Computed values

ScSi2 (Cmcm) was studied in DFT (r2SCAN) (remark: without LO-TO splitting), where its highest optical phonon frequency at Γ equals 454 cm-1.

SiC (P3m1, trigonal) was studied in hybrid DFT (HSE06) (remark: without LO-TO splitting), where its highest optical phonon frequency at Γ equals 958 cm-1. Experimentally, SiC (3C (zinc blende), F-43m) has a highest zone-centre phonon of 797.5 cm⁻¹ (292 K, FTIR reflectance).

MnAu5 (P-62m, hexagonal) (at 9 GPa) was studied in DFT (r2SCAN), where its lowest zone-centre optic mode frequency (negative when imaginary) equals 57.62 cm-1.

Within PET-OMat-S (machine-learned potential), Rb2LiIrBr6 (P-3m1, trigonal) is found to have an atomic volume of 32.6 Å^3/atom.

InHgBi2P2 (Pm) was studied in HSE12, where its theoretical band gap E_g equals 0.00 eV.

Within DFT (r2SCAN), HfMnGa (I4mm) is found to have a Hill-averaged shear modulus G_H of 73.04 GPa, a VRH-averaged elastic modulus E of 190.0 GPa, a single-crystal elastic constant C11 of 261.4 GPa, a single-crystal elastic constant C12 of 98.30 GPa, a single-crystal elastic constant C13 of 129.1 GPa and a single-crystal elastic constant C33 of 200.5 GPa.

Within DFT (r2SCAN), Zr2Au (I4/mcm, tetragonal) is found to have an atomic volume of 21.2 Å^3/atom. In experiments on Zr2Au (I4/mmm), the volume is 20.52 Å³/atom (diffraction).

Within DFT (PBEsol), NaAlTe2 (P-4m2) is found to have a lowest zone-centre optic mode frequency (negative when imaginary) of 43.84 cm-1.

HfNbAg (P4/nmm, tetragonal) was studied in PET-OMat-S (machine-learned potential), where its bulk modulus B equals 124 GPa.

Within PET-MAD-S 1.6 (machine-learned potential), VRuPtPd (Pmmm) is found to have a Hill-averaged shear modulus G_H of 127.4 GPa, a VRH-averaged elastic modulus E of 324.2 GPa, a ν (Hill average) of 0.273, a v_L (polycrystal) of 5.511 km/s, a transverse sound velocity v_t of the polycrystalline aggregate of 3.082 km/s and a θ_D from the mean sound velocity of 423.4 K.

Within DFT-LDA, ScBr2I (C2/m, monoclinic) is found to have a m_h* (harmonic average over directions) of 0.654 m₀.

Within DFT (r2SCAN), Au3AgZn4 (R-3m, rhombohedral) (+3.38% shear strain between [0001] and [11-20]) is found to have a mean density of states in a window of roughly ±0.2 eV centred on E_F of 0.227 states/eV per atom, an E_strained − E_unstrained of 0.849 meV/atom and a σ_shear of 0.581 GPa.

Within TM, Pd6TeSe3 (R3, rhombohedral) is found to have an atomic volume of 19.0 Å^3/atom.

CoSi (P2_1/c, monoclinic) was studied in hybrid DFT (HSE06), where its theoretical band gap E_g equals 0.00 eV.

Within r²SCAN+rVV10, PbGe3Si (Imm2) is found to have an atomic volume of 25.1 Å^3/atom.

Ta5Ge (P2/m, monoclinic) was studied in HSE12s, where its mean density of states in a window of roughly ±0.4 eV centred on E_F equals 0.590 states/eV per atom.